First-principles data

| compound | symmetry | case | theory | V/N [Å³/atom] | experimental value |
|---|---|---|---|---|---|
| K2NaLiCu4Se4 | C2/m | - | HISS | 21 | - |
| Al2B | P-3m1, #164 | - | MS0 | 13 | - |
| NiIrZrSi2 | I-4m2, #119 | - | SevenNet-0 (machine-learned potential) | 15 | - |
| CuCo4Lu5 | P4/mmm, #123 | - | GGA-PBEsol | 17 | - |
| Zr2Y4C5N | Cm, #8 | - | GGA-PBEsol | 14 | - |
| BaPt2In | R-3m | - | r²SCAN | 26 | - |
| CaY4 | I4/m | - | PET-OMAD-S (machine-learned potential) | 32 | - |
| Ag3Pt | Pm-3m, #221 | - | rSCAN | 17 | - |
| Ta2ZrTiSi2 | I4mm, #107 | - | N12 | 17 | - |
| Pb3Mg2 | R-3m, #166 | - | PET-OMat-S (machine-learned potential) | 28 | - |
| Rb2TeBr4 | I4/mmm | - | PET-OMat-S (machine-learned potential) | 43 | - |
| Ga2AlN2P | P3m1 | - | PET-OMAD-S (machine-learned potential) | 14 | - |
| BaSrGa2Ge2 | P4mm | - | GGA-PBEsol | 26 | - |
| Au4Ti | I4/m, #87 | - | HSE | 17 | - |
| BaGeO | R-3m, #166 | - | GGA-PBEsol | 24 | - |
| WNi6Zn | P4/mmm | +2% biaxial strain in the (001) plane | HSE | 11 | - |
| HfTiTa4 | F-43m | - | GGA-PBEsol | 19 | - |
| Ga2In2As3Sb | P3m1, #156 | biaxially strained by -0.5% in the (0001) plane | rev-vdW-DF2 | 28 | - |
| TiRh4Al3 | I4/mmm | - | MACE-MPA-0 (machine-learned potential) | 14 | - |
| Sr6SSe3Te2 | C2/m, #12 | - | r²SCAN | 33 | - |
| Ga2La2O2Se3S | Pmc2_1, #26 | - | r2SCAN+D3(BJ) | 20 | - |
| stannite SnZnAg2Te4 | - | - | SCAN0 | 32 | - |
| ScIn | P4/mmm, #123 | - | PET-OMat-S (machine-learned potential) | 23 | - |
| AgRh2Zr | P4/mmm, #123 | - | rev-vdW-DF2 | 16 | - |
| NiFe2Mn | R-3m, #166 | - | HISS | 14 | - |
| Al4GaAs5 | I-4, #82 | - | GFN1-xTB (tight binding) | 22 | - |
| AlGa3Sb3As | Pm, #6 | - | r²SCAN | 27 | - |
| Pb5SnPt6 | R32, #155 | - | HSE | 22 | - |
| Al3Pd2CuZr3 | P-62m, #189 | - | optB88-vdW | 17 | - |
| InPO4 | F-43m | - | r²SCAN | 22 | InPO4 (Cmcm): volume 11.75 Å³/atom (diffraction) |
| AlIn3Sb2As2 | Pmm2, #25 | - | r²SCAN | 30 | - |
| Ni2AgSi | I4/mcm, #140 | - | MACE-MPA-0 (machine-learned potential) | 13 | - |